Simulation summary

Formula; Symmetry; Case; Theory; Remark; Result; expt.
Mg2 Sb2 Yb1; P3̄m1; biaxial ε_∥ = -1.5%, (0001) plane; PET-OMat-S (machine-learned potential); doubtful: it relaxed to a cell whose proportions differ from the given one's by over 8%; volume 26.5 Å³ per atom; unstrained Mg2 Sb2 Yb1 (P-3m1): volume = 28.24 Å³/atom (diffraction)
Pt1 Si1 Ti1; F222; -; DFT-PBEsol; doubtful: it includes the strain energy of another functional's geometry; formation energy -0.63 eV per atom; -